In experiments on BeS (F-43m) at ambient pressure, the bulk modulus is 105 GPa. When zincblende BeS (under an applied pressure of 3 GPa) is calculated with DFT-PBEsol, the K_0 is 109 GPa.

When CaZn2Sb2 in P-3m1, trigonal is calculated with rev-vdW-DF2 (remark: doubtful: it includes the strain energy of another functional's geometry), the enthalpy of formation is -0.45 eV atom⁻¹.

In the lab, AlSb (F-43m) shows a Poisson's ratio of 0.268 (isotropic average of measured elastic constants), a longitudinal speed of sound of 4.91 km/s, a transverse speed of sound of 2.84 km/s and a Debye temperature of 292 K. We ran DFT-PBEsol on AlSb in F-43m, cubic and found that its polycrystalline Poisson's ratio ν (Hill average) is 0.273, its aggregate compressional wave velocity V_P is 4.683 km s⁻¹, its isotropic aggregate V_S is 2.616 km s⁻¹ and its Θ_D (elastic) is 281.1 K.

Measurements on RuAs2 (Pnnm) find a volume of 16.61 Å³/atom (diffraction). When marcasite-type RuAs2 is calculated with DFT-r2SCAN, the cell volume per atom is 16.9 Å3/atom.

Experimentally, unstrained K2PdBr4 (P4/mmm) has a volume of 33.79 Å³/atom (diffraction). We ran DFT-PBEsol on K2PdBr4 in P4/mmm, tetragonal ([001] axis strained uniaxially by +1%) and found that its cell volume per atom is 33.3 Å3/atom.

We ran SevenNet-0 (machine-learned potential) on B2NP in I-42d, tetragonal (+1.5% (110) biaxial strain, out-of-plane dimension fixed) and found that its E_strain is 4.518 meV/atom and its direction-averaged in-plane stress σ_ip (positive for tension) is 5.566 GPa.

Experimentally, ZrC (Fm-3m) at ambient pressure has a volume of 12.98 Å³/atom (298 K, diffraction). We ran MACE-MPA-0 (machine-learned potential) on rock-salt ZrC in Fm-3m (at 4 GPa) and found that its cell volume per atom is 13.0 Å3/atom.

When zinc-blende AlP in F-43m (+0.8% uniaxial strain along [001]) is calculated with r2SCAN+D4, the electron band mass is 0.32 mₑ.